Computed values

| Crystal | Space group | Case | Method | Remark | Highest zone-center phonon [cm-1] | observed |
|---|---|---|---|---|---|---|
| Ga4AlP3Sb2 | R3m | - | PET-MAD-S 1.6 (machine-learned potential) | without LO-TO splitting | 446 | - |
| PbLaAgSeTe2 | Cmcm | - | DFT (PBEsol) | without LO-TO splitting | 152 | - |
| Mg4PdSn | I422 | - | HSE06 hybrid DFT | without LO-TO splitting | 254 | - |
| HgPtCl6 | C2/m | [001] axis strained uniaxially by -3% | rVV10 | without LO-TO splitting | 312 | - |
| La3LuO6 | P3m1 | +1.2% uniaxial strain along [0001] | DFT (PBEsol) | without LO-TO splitting | 540 | - |
| ordered Ge0.25Si0.75 | P2/m | -1.5% (010) biaxial strain, out-of-plane dimension fixed | HSE06 hybrid DFT | without LO-TO splitting | 530 | Ge0.25Si0.75 (diamond-type random alloy, Fd-3m): highest zone-centre phonon = 502 cm⁻¹ (film, 300 K, Raman scattering) |
| Sc2HfCu | P4/mmm | [001] axis strained uniaxially by +0.5% | DFT (PBEsol) | without LO-TO splitting | 194 | - |
| TeS | P1 | (001) in-plane biaxial strain of -3% | r2SCAN meta-GGA | doubtful: it relaxed to a cell whose proportions differ from the given one's by over 8%; without LO-TO splitting | 425 | - |
| TiSi3C4 | Pmm2 | - | GFN1-xTB (tight binding) | without LO-TO splitting | 760 | - |
| ordered Mg0.25Zn0.75Se | R3m | fixed CdZn3Se4 cell | r2SCAN meta-GGA | without LO-TO splitting | 310 | - |
| Ca2PtRh3 | R-3m | - | DFT (PBEsol) | without LO-TO splitting | 263 | - |
| Rb2NaBaF6 | Fm-3m | - | vdW-DF-cx | without LO-TO splitting | 377 | - |